| crystal | symmetry | system | method | result | observed |
|---|---|---|---|---|---|
| monoclinic BaNbP<sub>2</sub>O<sub>8</sub> | C2/m | - | TM | volume 14.2 Å³ per atom | - |
| ScNbO4 | Cmc21 | +2.4% biaxial strain in the (001) plane | HSE | calculated E<sub>g</sub> (direct) 4.355 eV; strain energy per atom 12.81 meV/atom; half-trace of the in-plane stress tensor (compression negative) 6.550 GPa | unstrained ScNbO4 (monoclinic wolframite-type, P2/c): band gap = 4.8 eV (powder, UV-vis diffuse reflectance) |